{"formula": "tetragonal IrTa₈", "sg": "I4/mmm", "xc": "optB86b-vdW", "cell volume per atom [Å3/atom]": 17.4}
{"formula": "SrFeSbO5", "sg": "C2/c", "xc": "r2SCAN+U", "calculated minimum direct energy gap [eV]": 2.93, "calculated band-gap energy (incl. SOC) [eV]": 2.93}
{"formula": "orthorhombic CoSi₂Tb", "sg": "Cmcm", "xc": "r²SCAN", "E_f [eV/atom]": -0.76}
{"formula": "orthorhombic Cs₂Se₄W", "sg": "Pnma", "xc": "HSE06", "calculated bandgap energy [eV]": 2.26}
{"formula": "monoclinic lanthanum magnesium titanate (La₂MgTiO₆)", "sg": "P2₁/c", "xc": "r2SCAN+U", "four-phonon scattering fraction for heat-carrying modes at 300 K from the Boltzmann transport equation with r2SCAN+U [%]": 5.6}
{"formula": "Gd3CuO6", "sg": "P-1", "case": "temperature: 300", "xc": "HSE06", "remark": "without scattering by spins", "lattice thermal conductivity along the most conductive direction at 300 K from the Boltzmann transport equation with HSE06 [W/m·K]": 4.26, "mean phonon thermal conductivity κ_ph at 300 K for isotopically pure material (Boltzmann transport, HSE06) [W/m·K]": 3.92, "HSE06 lattice thermal conductivity in the a direction at 300 K from the phonon BTE [W/m·K]": 4.10, "κ_L along b at 300 K (BTE, HSE06) [W/m·K]": 4.25, "phonon thermal conductivity along c at 300 K from Boltzmann transport calculations with the HSE06 hybrid functional [W/m·K]": 3.44}
{"formula": "cubic Ag₄O₄SeTe", "sg": "P2₁3", "xc": "r²SCAN", "high-frequency dielectric constant ε_∞ (r2SCAN)": 6.81}
{"formula": "orthorhombic Ag₂BaGeS₄", "sg": "I222", "xc": "HSE06", "calculated bandgap energy [eV]": 1.63, "observed": "Ag2BaGeS4 (tetragonal, I-42m): band gap 2.02 eV"}
{"formula": "rhombohedral CuGdO₂", "sg": "R3̄m", "xc": "HSE06", "phonon mean free path at 50% cumulative lattice thermal conductivity at 300 K (BTE, HSE06) [nm]": 207.7, "proportion of heat-carrying phonon scattering due to 4-phonon interactions at 300 K (Peierls-Boltzmann equation, HSE06 hybrid functional) [%]": 9.0}
{"formula": "tetragonal La₂SrTe₄", "sg": "I4̄2d", "case": "(110) face", "xc": "r²SCAN", "specific surface energy [J/m2]": 0.54}
{"formula": "monoclinic Ca₂O₈Sn₃", "sg": "C2/m", "case": "temperature: 300, grain: 20, mass of: Sn, mass: 47.9", "xc": "Boltzmann equation in PET-MAD, on a structure that the potential relaxed and DFT didn't, with Sn's mass set to 47.9", "average lattice thermal conductivity at 300 K for a grain size of 20 nm (BTE, machine-learning potential, atomic mass of one element changed) [W/m·K]": 4.26}
{"formula": "tetragonal B₂CoFe₄P", "sg": "I4/mcm", "xc": "r²SCAN", "magnetic moment per atom [μB/atom]": 1.18, "observed": "B2CoFe4P (alloy, tetragonal Cr5B3 type, I4/mcm): saturation moment per atom 0.8387 μB (5 K, SQUID magnetometry)"}
{"formula": "tetragonal Mg₂SeTe", "sg": "P4̄m2", "xc": "r2SCAN+rVV10", "E_f [eV/atom]": -1.22}
{"formula": "trigonal LiO₆SbTe", "sg": "P3̄1c", "xc": "phonons at Γ and the response to a field (r2SCAN)", "low-frequency dielectric constant used as input to AMSET": 12.1, "effective PO phonon energy ħω_PO [meV]": 55}
{"formula": "tetragonal Al₂GeMgN₄", "sg": "I4̄2m", "xc": "the Wannier-Mott model (on r2SCAN's masses and permittivity)", "remark": "by the Wannier-Mott model", "calculated binding energy of the exciton associated with the optical gap [eV]": 0.15}
{"formula": "trigonal Hf₂O", "sg": "P3̄1m", "xc": "r²SCAN", "modulus of elasticity in shear [GPa]": 111, "elastic modulus (E) [GPa]": 278}